CaSn0.25Ru0.75O3 [Pnma], random alloy | r2SCAN | ΔE_f -2.17 eV per atom
Ti0.875Ir0.125O2 [Pbca], random alloy | r2SCAN | ΔE_f -2.98 eV per atom
hexagonal In1 O3 Y1 [P6_3cm, no. 185] | r2SCAN | ΔE_f -2.86 eV per atom
monoclinic Br2 Cd1 O2 Pb2 [C2/m, no. 12] | r²SCAN+rVV10 | ΔE_f -1.27 eV per atom
Ag0.733Cu0.267GaO2 [R-3m, no. 166], random-alloy phase | r2SCAN | ΔE_f -1.44 eV per atom
Ba(NH3)2Br2 [R-3m] | r²SCAN+rVV10 | ΔE_f -0.98 eV per atom
monoclinic Br7 In3 Te1 [Cm, no. 8] | r²SCAN+rVV10 | ΔE_f -0.90 eV per atom
rhombohedral In3 Se3 Te1 [R-3, no. 148] | r²SCAN+rVV10 | ΔE_f -0.50 eV per atom
Ga0.633Au0.367Sb [F-43m, no. 216], random-alloy phase | r²SCAN+rVV10 (remark: Its Au was calculated without spin, though such an ion may have a moment. In our three tests the state with spin was the lower, so these values may be a wrong state's) | ΔE_f -0.02 eV per atom
cadmoselite (CdSe) | r²SCAN+rVV10 | ΔE_f -0.73 eV per atom; vs observed: formation enthalpy = -136 kJ/mol (α (hexagonal), 298 K)
double perovskite Mn2CrSbO6 | r²SCAN+U | ΔE_f -2.00 eV per atom
orthorhombic Bi5 Br1 O7 [Cmce, no. 64] | r²SCAN+rVV10 | ΔE_f -1.35 eV per atom
Hf0.5Np0.5N [Fm-3m, no. 225], random-alloy phase | r2SCAN | ΔE_f -1.72 eV per atom
NiAs-type NiTe [P6_3/mmc, no. 194] | r2SCAN | ΔE_f -0.15 eV per atom; vs observed: formation enthalpy = -35.6 kJ/mol (hexagonal, 298 K)
Zr0.375Hf0.625O2 [P21/c], random alloy | r2SCAN | ΔE_f -3.78 eV per atom
Y5Ge0.75Ga2.25 [P6_3/mcm, no. 193], random-alloy phase | r2SCAN | ΔE_f -0.68 eV per atom
Y5Ge1.5Ga1.5 [P6_3/mcm, no. 193], random-alloy phase | r2SCAN | ΔE_f -0.77 eV per atom
3R-CuInO2 | r2SCAN | ΔE_f -1.33 eV per atom
Ca2Fe7O11 [C2/m] | r2SCAN | ΔE_f -1.92 eV per atom
orthorhombic Au1 F1 O2 [C222_1, no. 20] | r²SCAN+rVV10 | ΔE_f -0.36 eV per atom
Cu2Zn0.917Mg0.083SiSe4 [Pmn2_1, no. 31], random-alloy phase | r2SCAN | ΔE_f -0.50 eV per atom
Zr6FeTe2 [P-62m] | r2SCAN | ΔE_f -0.55 eV per atom
LaV0.5As0.5O4 [P21/c], random alloy | r2SCAN | ΔE_f -2.94 eV per atom
monoclinic Cu2 Ge1 Se3 [Cc, no. 9] | r2SCAN | ΔE_f -0.29 eV per atom; vs observed: formation enthalpy = -173.9 kJ/mol (powder, 298 K, EMF with a solid Cu+ electrolyte)